Within PET-MAD-S 1.6+D3(BJ) (machine-learned potential), CdZnGeS4 [No. 74] is found to have a Voigt–Reuss–Hill shear modulus of 25.85 GPa, an aggregate Young's modulus Y (VRH) of 70.06 GPa, a VRH Poisson's ratio of 0.355, a longitudinal acoustic velocity (polycrystalline average) of 5.044 km s⁻¹, a transverse elastic wave velocity in the polycrystal of 2.392 km s⁻¹ and a Debye temperature from elastic wave velocities of 295.7 K.

In2PSb [R-3m] was studied in MACE-MPA-0 (machine-learned potential), where its Voigt–Reuss–Hill shear modulus equals 21.92 GPa, its aggregate Young's modulus Y (VRH) equals 58.03 GPa, its single-crystal elastic constant C11 equals 86.12 GPa, its single-crystal elastic constant C12 equals 41.40 GPa, its single-crystal elastic constant C13 equals 42.73 GPa and its single-crystal elastic constant C33 equals 69.80 GPa.

Within PET-OMat-S (machine-learned potential), CoAg [No. 194] is found to have a Voigt–Reuss–Hill shear modulus of 44.13 GPa, an aggregate Young's modulus Y (VRH) of 118.6 GPa, a single-crystal elastic constant C11 of 208.1 GPa, a single-crystal elastic constant C12 of 121.6 GPa, a single-crystal elastic constant C13 of 72.32 GPa and a single-crystal elastic constant C33 of 198.3 GPa.

Within rigid-ion Morse (force field), Mg2Zn2SiGeO8 [No. 8] is found to have a Voigt–Reuss–Hill shear modulus of 33.46 GPa, an aggregate Young's modulus Y (VRH) of 90.77 GPa, a highest Γ-point phonon frequency of the simulation cell of 889.7 1/cm, an enthalpy of mixing ΔH_mix from the C2/m end members MgZnGeO4 and MgZnSiO4 of 0.275 meV per atom, a VRH Poisson's ratio of 0.356 and a longitudinal acoustic velocity (polycrystalline average) of 5.818 km s⁻¹.

Within MACE-MPA-0+D3(BJ) (machine-learned potential), Zn3Tl3Al2GaO12 [Cm] is found to have a Voigt–Reuss–Hill shear modulus of 46.09 GPa, an aggregate Young's modulus Y (VRH) of 125.4 GPa, a highest Γ-point phonon frequency of the simulation cell of 610.8 1/cm and an enthalpy of mixing ΔH_mix from the R3m end members ZnTlGaO4 and ZnTlAlO4 of -2.538 meV per atom.

Within PBE, Pd is found to have a Voigt–Reuss–Hill shear modulus of 41.51 GPa, an aggregate Young's modulus Y (VRH) of 115.1 GPa, a single-crystal elastic constant C11 of 198.5 GPa, a single-crystal elastic constant C12 of 153.8 GPa, a single-crystal elastic constant C44 of 62.80 GPa and a VRH Poisson's ratio of 0.386. In experiments on it, the shear modulus is 44.1 GPa (polycrystal, 293 K), the Young's modulus is 112 GPa (in tension), the C11 is 234.1 GPa (0 K, adiabatic), the C12 is 176.04 GPa (fcc, single crystal, 300 K, adiabatic), the C44 is 71.37 GPa (single crystal, 293 K, ultrasonic) and the Poisson's ratio is 0.39 (polycrystal, 295 K).

HfTiMo2O8 [No. 3] was studied in MACE-MPA-0 (machine-learned potential), where its Voigt–Reuss–Hill shear modulus equals 33.02 GPa, its aggregate Young's modulus Y (VRH) equals 92.20 GPa, its highest Γ-point phonon frequency of the simulation cell equals 704.0 1/cm, its VRH Poisson's ratio equals 0.396, its longitudinal acoustic velocity (polycrystalline average) equals 5.834 km s⁻¹ and its transverse elastic wave velocity in the polycrystal equals 2.420 km s⁻¹.

Mg4SnSiGe2O12 [No. 1] was studied in rigid-ion Morse (force field), where its Voigt–Reuss–Hill shear modulus equals 53.86 GPa, its aggregate Young's modulus Y (VRH) equals 141.3 GPa, its highest Γ-point phonon frequency of the simulation cell equals 907.2 1/cm, its VRH Poisson's ratio equals 0.311, its longitudinal acoustic velocity (polycrystalline average) equals 6.763 km s⁻¹ and its transverse elastic wave velocity in the polycrystal equals 3.539 km s⁻¹.

Fe3Co2Pd [No. 65] was studied in EAM (force field) (remark: doubtful: it relaxed to a cell whose proportions differ from the given one's by over 8%), where its Voigt–Reuss–Hill shear modulus equals 62.82 GPa, its aggregate Young's modulus Y (VRH) equals 169.2 GPa, its VRH Poisson's ratio equals 0.347, its longitudinal acoustic velocity (polycrystalline average) equals 5.428 km s⁻¹, its transverse elastic wave velocity in the polycrystal equals 2.630 km s⁻¹ and its Debye temperature from elastic wave velocities equals 385.0 K.

Within MACE-MPA-0 (machine-learned potential), NbVO4 [No. 109] is found to have a Voigt–Reuss–Hill shear modulus of 77.76 GPa, an aggregate Young's modulus Y (VRH) of 206.1 GPa, a single-crystal elastic constant C11 of 366.1 GPa, a single-crystal elastic constant C12 of 53.93 GPa, a single-crystal elastic constant C13 of 145.1 GPa and a single-crystal elastic constant C33 of 358.2 GPa.

Within EAM (force field), Fe2PtPd [No. 139] is found to have a Voigt–Reuss–Hill shear modulus of 55.78 GPa, an aggregate Young's modulus Y (VRH) of 152.8 GPa, a single-crystal elastic constant C11 of 256.6 GPa, a single-crystal elastic constant C12 of 172.2 GPa, a single-crystal elastic constant C13 of 179.1 GPa and a single-crystal elastic constant C33 of 201.4 GPa.

Within PBEsol, Ga2AsN [No. 115] is found to have a Voigt–Reuss–Hill shear modulus of 45.66 GPa, an aggregate Young's modulus Y (VRH) of 120.1 GPa and an enthalpy of mixing ΔH_mix from the F-43m end members GaAs and GaN of 321.5 meV per atom.

ScTaInC [No. 187] was studied in PET-OMAD-S (machine-learned potential), where its Voigt–Reuss–Hill shear modulus equals 72.88 GPa, its aggregate Young's modulus Y (VRH) equals 181.8 GPa, its single-crystal elastic constant C11 equals 221.3 GPa, its single-crystal elastic constant C12 equals 63.10 GPa, its single-crystal elastic constant C13 equals 70.23 GPa and its single-crystal elastic constant C33 equals 227.8 GPa.

Sn3SiGe2O12 [No. 3] was studied in MACE-MPA-0 (machine-learned potential), where its Voigt–Reuss–Hill shear modulus equals 14.28 GPa, its aggregate Young's modulus Y (VRH) equals 35.15 GPa, its highest Γ-point phonon frequency of the simulation cell equals 907.8 1/cm, its enthalpy of mixing ΔH_mix from the P2 end members SnSiO4 and SnGeO4 equals 2.239 meV per atom, its VRH Poisson's ratio equals 0.231 and its longitudinal acoustic velocity (polycrystalline average) equals 3.166 km s⁻¹.

Within rigid-ion Morse (force field), CoMg4O5 [No. 71] is found to have a Voigt–Reuss–Hill shear modulus of 99.87 GPa, an aggregate Young's modulus Y (VRH) of 249.8 GPa and a highest Γ-point phonon frequency of the simulation cell of 670.4 1/cm.

Within PET-OMat-S (machine-learned potential), Al5PAs4 [Imm2] is found to have a Voigt–Reuss–Hill shear modulus of 40.87 GPa, an aggregate Young's modulus Y (VRH) of 102.7 GPa, a VRH Poisson's ratio of 0.256, an empirical Vickers hardness estimate of 6.172 GPa, a longitudinal acoustic velocity (polycrystalline average) of 6.087 km s⁻¹ and a transverse elastic wave velocity in the polycrystal of 3.485 km s⁻¹.